PbHgSTe (Pmm2) was studied in LDA, where its Debye temperature Θ<sub>D</sub> from the average sound velocity equals 157.1 K.

CoAs (P6<sub>3</sub>mc) was studied in r²SCAN (remark: doubtful), where its Debye temperature Θ<sub>D</sub> from the average sound velocity equals 305.9 K. Experimentally, CoAs (orthorhombic MnP-type, Pnma) has a Debye temperature of 397 K (single crystal, calorimetric, heat capacity).

TiSiO<sub>4</sub> (Pmma) was studied in GGA-PBE, where its Debye temperature Θ<sub>D</sub> from the average sound velocity equals 460.4 K.

Pb<sub>2</sub>MgSeTe<sub>2</sub> (P-3m1) was studied in GGA-PBE, where its Debye temperature Θ<sub>D</sub> from the average sound velocity equals 192.5 K.

Within GGA-PBEsol, InGa<sub>2</sub>N<sub>3</sub> (P3m1) is found to have a Debye temperature Θ<sub>D</sub> from the average sound velocity of 500.2 K.

Within GGA-PBEsol, MgCdHgS<sub>3</sub> (P3m1) is found to have a Debye temperature Θ<sub>D</sub> from the average sound velocity of 215.0 K.

Within GGA-PBE, Co (Fm-3m) is found to have a Debye temperature Θ<sub>D</sub> from the average sound velocity of 504.1 K. In experiments on it, the Debye temperature is 410 K (cubic).

Within GGA-PBEsol, ordered Hg<sub>0.5</sub>Zn<sub>0.5</sub>S (P6<sub>3</sub>mc) is found to have a Debye temperature Θ<sub>D</sub> from the average sound velocity of 227.7 K.

wurtzite InP was studied in GGA-PBEsol, where its Debye temperature Θ<sub>D</sub> from the average sound velocity equals 292.5 K. As measured, InP (zincblende, F-43m) has a Debye temperature of 321 K (0 K).

Within GGA-PBE, ScLaAl<sub>2</sub>O<sub>6</sub> (P-3m1) is found to have a Debye temperature Θ<sub>D</sub> from the average sound velocity of 558.4 K.

Within MACE-MPA-0+D3(BJ) (machine-learned potential), CaBeO4 (P21/c) is found to have a Debye temperature Θ<sub>D</sub> from the average sound velocity of 606.7 K.

Within GGA-PBEsol, Ga6PAs2Sb3 (Pm) (remark: doubtful) is found to have a Debye temperature Θ<sub>D</sub> from the average sound velocity of 287.9 K.